Calculations on Br2Cl4CsNbRb (I-4m2, No. 119) (ε_[001] = -1.5%, uniaxial) with DFT-PBEsol yield a V/N of 29.8 Å^3/atom.
With rSCAN, we obtain for O4ScY (Cm, No. 8) (biaxially strained by -1% in the (001) plane) a computed VBM–CBM gap of 4.07 eV.
With DFT-PBEsol, we obtain for HfRh (Pmma, No. 51) (using the NbRh cell parameters) a DOS near EF (about ±0.4 eV) of 0.674 states/eV per atom.
Experiment gives FePt (P4/mmm) an ordered moment of 2.8 μB (for Fe, by neutron diffraction, on a bulk sample). With DFT-r2SCAN, we obtain for L10 FePt a DOS near EF (about ±0.2 eV) of 0.620 states/eV per atom, an average electron speed at the Fermi level of 5.311 10⁵ m/s, a spin polarization near the Fermi level of -55.42 % and a largest on-site spin moment of 3.241 Bohr magnetons.
With r2SCAN+D3(BJ), we obtain for NbSe6Sn3Te2 (P3m1, No. 156) a mass density of 6.339 g/cm3, a mean nearest-neighbour (NN) spacing of 2.768 angstrom, an a of 3.700 angstrom, a lattice constant c of 26.03 angstrom and an average nearest-neighbor distance at the 6-coordinate Sn site of 2.912 angstrom.
Calculations on MnFe8Pt3Pd4 (P4mm) (on the lattice of MnFe8Co3Pd4) with DFT-PBEsol yield a transverse acoustic velocity vT in polycrystalline form of 3.092 km/s and a Debye temperature from elastic constants of 449.7 K.
With MACE-MPA-0 (machine-learned potential), we obtain for Al3S4 (C2/m) (remark: without LO-TO splitting) a maximum zone-center phonon frequency (no LO-TO splitting) of 417 cm⁻¹.
With PBEsol+D3, we obtain for CaNaP (F-43m, No. 216) a computed VBM–CBM gap of 2.08 eV.
Calculations on Mn2Ni9Pt (P4/mmm, No. 123) with MACE-MPA-0 (machine-learned potential) (remark: without LO-TO splitting) yield a maximum zone-center phonon frequency (no LO-TO splitting) of 254 cm⁻¹.
Experimentally, unstrained Mo2B (I4/mcm) has a band gap of 0 eV (a metal, no gap). With DFT-r2SCAN, we obtain for tetragonal Mo2B (I4/mcm) (+1% uniaxial strain along [001]) a computed VBM–CBM gap of 0.00 eV.
With DFT-HSE06, we obtain for Cu7Rh (Fm-3m, No. 225) a computed VBM–CBM gap of 0.00 eV.
In experiments on AsCu3S4 (Pmn21), the band gap is 1.24 eV. Calculations on AsCu3S4 (Fmm2, No. 42) with DFT-PBEsol (remark: doubtful: it relaxed to a cell whose proportions differ from the given one's by over 8%) yield a computed VBM–CBM gap of 0.00 eV.